Calculated properties

PBEsol predicts that monoclinic WO3 (P2_1/c) (-1% (001) biaxial strain) (remark: doubtful) has a mean electron effective mass of 0.43 electron masses. When unstrained WO3 (P21/c) is measured, the electron mass is 0.9 m_e (298 K, approximate value). WC gives matlockite-type PbFI (remark: doubtful: it relaxed to a cell whose proportions differ from the given one's by over 8%) a volume of 26.0 Å³ per atom. When PbFI (P4/nmm) is measured, the volume is 26.33 Å³/atom (293 K, diffraction). rev-vdW-DF2 predicts that orthorhombic WO2Br2 (Pmma) (+1% [100] uniaxial strain, lateral dimensions fixed) (remark: doubtful) has a mean electron effective mass of 0.38 electron masses. PBE gives orthorhombic BaGeZr2O6 (Pmm2) (remark: doubtful) a hole mass (harmonic mean over directions) of 3.972 m_e.